Calculated properties

Crystal, Symmetry, Theory, B0 [GPa], measured
La4Se2SiTe, "P2/m, #10", r2SCAN+rVV10, 66, -
Fe2RhPt6, C2/m, r2SCAN, 242, -
C10H7NS, P-1, r2SCAN+rVV10, 11, -
Au4YZn2, "I4/mmm, #139", r2SCAN, 125, -
La3Mn2O14Sb3, "R-3m, #166", r2SCAN+U, 163, -
BiC2PSc4, "P-6m2, #187", r2SCAN, 100, -
AuCuInRh, "Pmmm, #47", r2SCAN, 162, -
InLa2Si2, "P4/mbm, #127", r2SCAN, 62, -
Ba2Ga3Pt4Sn, "P-4m2, #115", r2SCAN, 93, -
C2GaTi3 MAX phase, -, r2SCAN, 173, -
Na3Sr, "Immm, #71", r2SCAN, 9, -
BaIn2Sr2, "P4/mbm, #127", r2SCAN, 23, -
EuMnO3, Pnma, r2SCAN+U, 177, "bulk modulus 170 GPa (orthorhombic perovskite, 300 K, synchrotron powder XRD in diamond anvil cell)"
Hg2Se3Zn, "Cc, #9", r2SCAN+rVV10, 58, -
Ca4CuZn3, Pmm2, r2SCAN, 36, -
Ca6Sb3O2, I4/mmm, r2SCAN+rVV10, 54, -